Q: What does HSE06 give for orthorhombic Hg2Mg5Sr (space group Immm, no. 71)?
A: The calculated band gap is 0.00 eV.

Task: estimate the r²SCAN+rVV10 result for rhombohedral Al2MgS4 (space group R-3m, no. 166).
Answer: average volume per atom 20.5 Å³ per atom
As measured, Al2MgS4 (Pnma) has a volume of 19.10 Å³/atom (diffraction).